compound & space group & case & theory & remark & result & observed \\
\hline
ilmenite-type sodium metabismuthate(11$\bar{2}$0) surface & - & 5.6 Å film & GGA-PBEsol & - & specific surface energy 0.75 J/m^2 & - \\
hcp elemental cadmium(0001) surface & No. 194 & 13.2 Å film & GGA-PBEsol & - & mean nearest-neighbor separation 2.994 Å; slab thickness between the outermost nuclei 10.61 Å; minimum atomic pair distance r$_{min}$ 2.994 Å & - \\
CoNiSi4 & Pmmn & (100) surface, 3.8 Å film & PET-OMat-S (machine-learned potential) & - & specific surface energy 1.45 J/m^2 & - \\
GaPb2Sn2 & P2/c & - & GGA-PBEsol & - & average volume per atom 27.1 Å³/atom & - \\
HfPtSi$_{2}$(010) surface & No. 26 & 6.8 Å film & MACE-MPA-0 (machine-learned potential) & - & specific surface energy 2.24 J/m^2 & - \\
InSb$_{3}$SeTe$_{5}$ & No. 6 & - & SevenNet-0+D3(BJ) (machine-learned potential) & without LO-TO splitting & highest optical phonon frequency at Γ 167 cm⁻¹ & - \\
LiZnN & F-43m & (110) surface, 6.9 Å film & HSE06@PBE & - & calculated band gap 1.54 eV & bulk LiZnN (F-43m): band gap = 1.98 eV (photoacoustic spectroscopy) \\
Hf2Ti3CN4 & R-3m & - & optB88-vdW & - & electronic DOS in a window of about ±0.4 eV centered on the Fermi energy 0.367 states/eV per atom & - \\
CaCu5-type LaCu$_{5}$ & No. 191 & - & optB86b-vdW & - & ΔH$_{f}$ -0.15 eV atom⁻¹ & formation enthalpy = -75.7 kJ/mol (298 K) \\
L21 Ru$_{2}$FeSn & - & - & GGA-PBEsol & - & calculated band gap 0.00 eV & - \\
NbWS$_{3}$Se & No. 156 & - & PBE+D3(BJ) & - & unit-cell parameter a 3.257 Å; c-axis lattice parameter 12.11 Å & - \\
Ge$_{3}$Si$_{5}$ & No. 160 & antimony-on-silicon substitution (site 2 of 5), 1 in 20 & GGA-PBEsol & - & unit-cell parameter a 3.929 Å; c-axis lattice parameter 38.24 Å; mean dopant-site bond length (CN = 4) 2.591 Å; relative change in mean atomic volume 1.579 % & - \\
ilmenite-type lithium metaarsenate & - & - & HSE06@PBE & - & calculated largest energy gap near the Fermi level 5.794 eV; calculated E$_{LUMO}$ − E$_{HOMO}$ 5.794 eV & - \\
Pb$_{2}$SSe(11$\bar{2}$0) surface & No. 166 & 6.5 Å film & GGA-PBE & - & mean nearest-neighbor separation 2.929 Å; slab thickness between the outermost nuclei 4.306 Å; minimum atomic pair distance r$_{min}$ 2.880 Å & - \\
SnSi5C6 & Pm & - & GFN1-xTB (tight binding) & - & hole conductivity effective mass (directional harmonic mean) 0.894 m0 & - \\
Cd$_{3}$ZnSeTe$_{3}$ & No. 160 & copper-on-cadmium substitution (site 3 of 3), 1 in 12 & GGA-PBE & - & unit-cell parameter a 4.466 Å; c-axis lattice parameter 44.22 Å; mean dopant-site bond length (CN = 4) 2.606 Å; relative change in mean atomic volume -2.273 % & - \\